DFT results

Calculations on AlB2N3 (Cmc21) with B3LYP yield a calculated bandgap energy of 6.40 eV.
Calculations on platinum ditelluride (PtTe₂) (P3̄m1) with HSE12 yield a calculated bandgap energy of 0.00 eV. Measurements on PtTe2 (layered 1T, P-3m1) find a band gap of 0.5 eV (monolayer, scanning tunneling spectroscopy).
Calculations on intermetallic Mg₃In₂ (P3̄m1) with HSEsol+SOC yield a calculated bandgap energy of 0.00 eV.
Calculations on tin silicide (SnSi₅) (I4̄m2) with HSE yield a calculated bandgap energy of 0.81 eV.